## beryllium bromide (Pbcm, No. 57)
rev-vdW-DF2 results
volume per atom: 24.7 Å^3/atom
measured: BeBr2 (Ibam): volume 26.77 Å³/atom (diffraction)

## mercury beryllium selenide HgBeSe₂ (P3, No. 143)
r²SCAN+rVV10 results
volume per atom: 22.6 Å^3/atom